Crystal & Symmetry & System & lab value & Functional & Remark & Result \\
\hline
ordered CaS0.5Se0.5 & P4/mmm, #123 & -0.75% biaxial strain in the (001) plane & - & r²SCAN0 & - & calculated smallest direct gap 4.173 eV \\
Y2InSn & Amm2, #38 & - & - & DFT-LDA & doubtful: it includes the strain energy of another functional's geometry & formation energy -0.71 eV/atom \\
ordered Hf1.5Zr0.5OS & P3m1, #156 & - & - & MACE-MPA-0 (machine-learned potential) & - & volume 15.0 Å³/atom \\
ordered CdS0.4Te0.6 & I-4m2, #119 & - & - & Stillinger-Weber (force field) & - & shear modulus (Hill average) 24.67 GPa; Young's modulus (Hill average) 63.16 GPa; elastic constant C11 78.75 GPa; elastic constant C12 26.68 GPa; elastic constant C13 35.94 GPa; elastic constant C33 77.00 GPa \\
FeWF6 & Fm-3m & - & - & DFT-LDA & doubtful: the gap is so narrow that the bands may be crossed or inverted & calculated band gap 0.06 eV \\
RbMgAuS2 & Cmme, #67 & - & - & PET-OMAD-S (machine-learned potential) & - & formation energy -1.02 eV/atom \\
Sc3Ir2Cu & P4/mmm, #123 & - & - & HSE & - & lowest optical phonon at the zone centre (negative if imaginary) 82.58 cm⁻¹ \\
Co2SnGe2 & P-3m1, #164 & on the lattice of Co2GaGe2 & - & r²SCAN & - & resistivity times mean free path, ρλ (along c) 21.07 10⁻¹⁶ Ω m² \\
PtPd & P-6m2, #187 & - & - & RPA@r²SCAN & - & energy relative to the CuPt type structure 77.09 meV/atom \\
K4Au4Se2TeS & Imm2 & - & - & HISS & - & electron effective mass 0.44 m_e \\
SrIn2O4 & Pnma, #62 & -1% biaxial strain in the (010) plane & - & GGA-PBEsol & - & lowest optical phonon at the zone centre (negative if imaginary) 70.53 cm⁻¹; mean electronic relative permittivity 4.668; long-wavelength refractive index (mean over directions) 2.160 \\
Hg2WO4 & C2/c & - & a = 8.73, b = 11.476, c = 4.932 Å (diffraction cell quoted from ICSD 90085, on the paper's own axes) & r²SCAN & - & density 9.394 g/cm³; mean distance to the nearest neighbour 1.922 Å; lattice constant a 8.793 Å; lattice constant b 11.67 Å; lattice constant c 4.934 Å; β of the conventional cell 115.0 ° \\
AgScS2 & P3m1 & - & - & r²SCAN & - & bulk modulus 74 GPa \\
Cd2BeZnS3Se & Pm, #6 & - & - & GGA-PBEsol & - & electron effective mass 0.16 m_e \\
RuRhGa2 & Fm-3m, #225 & - & - & TM & - & volume 13.4 Å³/atom \\
Mg2AuGaS4 & I-42m, #121 & - & - & GGA-PBEsol & - & formation energy -0.91 eV/atom \\
Rh2Co3Ni & C2/m, #12 & -1% uniaxial strain along [001] & - & HSE & - & calculated band gap 0.00 eV \\
Cu2CdSnS2Se2 & C2 & +1.5% biaxial strain in the (001) plane & - & PET-OMAD-S (machine-learned potential) & - & energy relative to the unstrained cell 2.499 meV/atom; mean in-plane stress, positive in tension 1.174 GPa \\
scheelite-type SrMoO4 & - & +0.75% biaxial strain in the (001) plane & - & GGA-PBEsol & - & energy relative to the unstrained cell 0.691 meV/atom; mean in-plane stress, positive in tension 1.013 GPa \\
Co7Al & Fm-3m & +1.5% uniaxial strain along [001] & - & r²SCAN & without LO-TO splitting & highest zone-center phonon 379 cm-1 \\
ScSbNi2O6 & R3 & -1% biaxial strain in the (11-20) plane & unstrained ScSbNi2O6 (R3): ordered moment 1.72 μB (for Ni, 4 K, neutron powder diffraction) & r²SCAN & not the ground state & largest spin moment on one atom 1.674 μB; energy relative to the unstrained cell 2.143 meV/atom; mean in-plane stress, positive in tension -3.212 GPa \\
ordered Mg0.2Zn0.8Se0.4Te0.6 & R3m, #160 & -1% uniaxial strain along [1-100] & - & HSE & - & mean transverse strain 0.284 % \\
wurtzite InP & P6_3mc, #186 & -2.4% biaxial strain in the (11-20) plane & InP (P63mc): band gap 1.42 eV (nanostructure, 300 K, photoluminescence) & DSH & - & calculated band gap 1.57 eV \\
Au2Cu3AgIn2 & C222, #21 & - & - & GGA-PBEsol & - & formation energy -0.05 eV/atom \\